First-principles data

Calculations on Al₁₂CoPt₃ in P4/mmm with EAM (force field) yield a lowest optical phonon at the zone centre (negative if imaginary) of 53.99 cm⁻¹.

Calculations on AgHfMgTi in P4mm with DFT-PBEsol yield a computed band gap of 0.0 eV.

With DFT (r2SCAN), we obtain for MgZnSe2 in Aem2 a formation energy of -1.1 eV/atom.

Calculations on AsGaIn₂P₂ in Immm (at p = 20 GPa) with MS2 yield a density of states within about 0.2 eV of the Fermi level of 0.411 states/eV per atom.

With DFT (r2SCAN), we obtain for Hf₄N₄W in I4/m (+3.6% (100) biaxial strain) (remark: doubtful) an energy relative to the unstrained cell of 46.98 meV/atom.

Calculations on O₆S₂Zr in P3̄m1 with r²SCAN+D3(BJ) yield a computed band gap of 4.1 eV.

Calculations on B₂Ba₂O₆Zn in R3̄m with WC (remark: doubtful: it includes the strain energy of another functional's geometry) yield a formation energy of -2.5 eV/atom.

With DFT-PBEsol, we obtain for Fe₇Pd in I4/mmm a magnetic moment of 2.3 μB/atom.

With DFT-PBEsol, we obtain for Al₄CoIr₅ in P4/mmm (-1% (001) biaxial strain) a density of states within about 0.2 eV of the Fermi level of 0.499 states/eV per atom, a spin polarisation near the Fermi level of -55.69 %, a largest spin moment on one atom of 1.983 μB, a magnetocrystalline anisotropy (positive for an easy axis) of 0.185 meV/atom, a magnetocrystalline anisotropy per volume (positive for an easy axis) of 2.261 MJ/m³ and an orbital moment of the most magnetic element of 0.025 μB.

Calculations on AlB5N3Sb3 in Amm2 with OFR2 (remark: doubtful) yield a density of states within about 0.4 eV of the Fermi level of 0.243 states/eV per atom.

With DFT (r2SCAN), we obtain for Pt2NiAgCo8 in P2/m a density of states within about 0.4 eV of the Fermi level of 0.793 states/eV per atom, a spin polarisation near the Fermi level of -67.71 % and a largest spin moment on one atom of 2.043 μB.

With DFT-PBEsol, we obtain for Li₄O₄Ru in I4/m a volume of 10 Å³/atom.

Calculations on SnO in Pmn21 (+4.5% shear strain between [100] and [001]) with r²SCAN+rVV10 yield an electron effective mass of 0.35 m_e.

With LDA (VWN), we obtain for Hf₅Te₄ in I4/m a density of states within about 0.2 eV of the Fermi level of 0.561 states/eV per atom.

Calculations on Hf3ZrC2 in R-3m with PET-MAD-S 1.6 (machine-learned potential) yield a bulk modulus of 106 GPa.

With DFT (LDA), we obtain for Ga₂Ni₂Y in Fddd a volume of 16 Å³/atom.

Calculations on Ag₆PSbSe₆ in R3 with DFT (r2SCAN) yield an electron effective mass of 0.40 m_e.

Calculations on trirutile F₆Li₂Ti (at p = 9 GPa) with PET-OMat-S (machine-learned potential) yield a volume of 10 Å³/atom. In the lab, F6Li2Ti (P42/mnm) at ambient pressure shows a volume of 10.64 Å³/atom (diffraction).

With r²SCAN+rVV10, we obtain for Br₂PdS₆ in P1̄ (+1% axial strain in the [001] direction) an electron effective mass of 1.23 m_e.

With DFT-PBEsol, we obtain for Au₂Cu₂Ni₅ in Immm (-1% (001) biaxial strain) a magnetic moment of 0.2 μB/atom.

Calculations on Zr2C in P-3m1 with OFR2 yield a formation energy of -0.7 eV/atom.

With mTASK, we obtain for Mg₃N₄W in C2/m (+0.5% (001) biaxial strain) an electron effective mass of 1.33 m_e.

Calculations on Cr2B in I4/mcm (at 3 GPa) with hybrid DFT (HSE06) yield a volume of 9 Å³/atom. Measurements on Cr2B (I4/mcm) at ambient pressure find a volume of 9.67 Å³/atom (diffraction).

Calculations on In5GaAs3Sb3 in Pmm2 (+0.75% biaxial strain in the (100) plane) with PET-OMat-S (machine-learned potential) yield an energy relative to the unstrained cell of 0.927 meV/atom and a mean in-plane stress, positive in tension of 0.616 GPa.